When a (110)-oriented surface of HgGeSb$_{2}$ (I-42d) (6.7 Å thick) is calculated with GAM, the surface energy γ is 0.28 J/m². We ran rev-vdW-DF2 on a (100)-oriented surface of SnPd$_{8}$As$_{2}$ (P-1) (8.9 Å thick) (remark: doubtful: it includes the strain energy of another functional's geometry) and found that its surface energy γ is 1.29 J/m². We ran DFT-PBEsol on CaSrGe$_{2}$N$_{2}$ (P2$_{1}$/m) and found that its a-axis lattice constant is 7.285 angstrom, its length of lattice vector b is 3.706 angstrom, its c-axis lattice parameter is 7.462 angstrom, its calculated density is 4.962 g/cm^3, its average nearest-neighbour interatomic distance is 2.040 angstrom and its angle between the a and c axes of the conventional cell is 90.17 degrees. When a 2D sheet of TiSTe (P2/m) (4-layer-thick film) is calculated with rVV10, the N(E) within ~0.2 eV of E$_{F}$ is 0.340 states/eV per atom. When NbN (hexagonal epsilon, P63/mmc) is measured, the shear modulus is 201 GPa (ceramic, 300 K, ultrasonic measurements). When NbN (phase not stated) is measured, the Young's modulus is 493 GPa. We ran SevenNet-0 (machine-learned potential) on WC-type niobium nitride (P-6m2) and found that its Hill shear modulus is 152.4 GPa, its E$_{VRH}$ is 393.9 GPa, its elastic modulus C$_{11}$ is 472.8 GPa, its elastic modulus C$_{12}$ is 210.8 GPa, its elastic modulus C$_{13}$ is 196.2 GPa and its elastic modulus C$_{33}$ is 742.8 GPa. We ran DFT-r2SCAN on v$_\text{Pd}^{×}$ (14-fold site) in Bi$_{3}$Pd$_{4}$ (I4/mmm) (35-site supercell) and found that its mean radial shift ⟨Δr⟩ of the defect's first neighbours (negative if inward) is -0.004 angstrom and its maximum displacement of a host atom from its unrelaxed position is 0.115 angstrom. When a neutral W vacancy in Ta3W2Mo4 (P-3m1) (36-atom cell) is calculated with DFT-r2SCAN, the N(E) within ~0.4 eV of E$_{F}$ is 0.620 states/eV per atom. When a (110)-oriented surface of CuTiZr$_{2}$ (P4/mmm) (10.8 Å thick) is calculated with MS-PBEl, the E$_{vac}$ − E$_{F}$ is 3.69 eV. As measured, Co2B (I4/mcm) has a saturation moment per atom of 0.507 μB (printed per 3d atom). When dicobalt boride (I4/mcm) is calculated with OFR2, the magnetization M is 0.75 μB per atom. When v$_\text{Br}^{×}$ in a sheet of ZrSHBr (48-site supercell) is calculated with DFT (LDA), the net spin magnetisation per cell is 1 μ_B and the maximum site-projected spin moment is 0.264 μ_B. We ran DFT-HSE06 on a (010)-oriented surface of Cd$_{3}$Se$_{2}$Te (Fdd2) (6.6 Å thick) and found that its average nearest-neighbour interatomic distance is 2.637 angstrom, its slab thickness between the outermost nuclei is 5.012 angstrom and its smallest interatomic separation is 2.589 angstrom. When HgMg$_{2}$Se$_{3}$ (Cc) is calculated with DFT-HSE06, the V/N is 27.3 A^3/atom. When v$_\text{Te}^{×}$ (next to 5 Ag and 1 Sb) in Ag$_{3}$SbTe$_{4}$ (C2/m) (24-site supercell) is calculated with AM05, the N(E) within ~0.4 eV of E$_{F}$ is 0.441 states/eV per atom. When GaY$_{3}$La$_{2}$Se$_{4}$ (Cm) is calculated with DFT-PBEsol, the N(E) within ~0.4 eV of E$_{F}$ is 0.412 states/eV per atom and the ΔH$_{mix}$ relative to La$_{5}$GaSe$_{4}$ (I4/m) and Y$_{5}$GaSe$_{4}$ (I4/m) is 20.51 meV per atom. We ran HSE06+D3(BJ) on Ga$_{5}$In$_{3}$Se$_{4}$S$_{4}$ (Pm) and found that its calculated E$_{g}$ (direct) is 1.766 eV and its hole eff. mass (directional harmonic avg.) is 0.380 m_0. We ran DFT-r2SCAN on v$_\text{In}^{×}$ in Al$_{4}$GaInSb$_{6}$ (Pm) (48-atom simulation cell, with respect to the elemental phases) (remark: doubtful) and found that its defect formation energy is 2.57 eV. We ran PET-OMat-S (machine-learned potential) on Al$_{4}$Pt$_{7}$Pd$_{5}$ (Amm2) and found that its Hill shear modulus is 63.12 GPa, its E$_{VRH}$ is 170.2 GPa, its maximum phonon frequency at Γ (simulation cell) is 305.8 1/cm, its ΔH$_{mix}$ relative to Pt$_{3}$Al (P4/mbm) and Pd$_{3}$Al (P4/mbm) is -10.38 meV per atom, its ν$_{VRH}$ is 0.348 and its aggregate compressional wave velocity V$_{P}$ is 4.423 km/s. When a (001)-oriented surface of MoTa (Pmmm) (11.4 Å thick) is calculated with BEEF-vdW, the N(E) within ~0.2 eV of E$_{F}$ is 0.783 states/eV per atom. We ran DFT-PBEsol on Ba2CaAu (R3m) (remark: without LO-TO splitting) and found that its top zone-centre optical mode is 150 1/cm. We ran DFT (LDA) on Pt$_\text{Ir}$ (4-fold site) in Sn$_{2}$Ir$_{2}$Ba (Cmme) (1-in-12 replacement) (remark: doubtful: it includes the strain energy of another functional's geometry) and found that its substitution energy E$_{sub}$ is -0.64 eV. When ZrTl$_{2}$Br$_{6}$ (R-3) is calculated with rVV10, the V/N is 32.4 A^3/atom. We ran DFT-r2SCAN on CoCuBaF$_{6}$ (C2) and found that its magnetization M is 0.44 μB per atom. We ran MACE-MPA-0 (machine-learned potential) on Ta$_{2}$VSi$_{2}$ (P4/mbm) and found that its V/N is 14.6 A^3/atom. We ran BLYP on Y2AuSi2 (P4/mbm) (remark: doubtful: it includes the strain energy of another functional's geometry) and found that its enthalpy of formation is -0.70 eV per atom.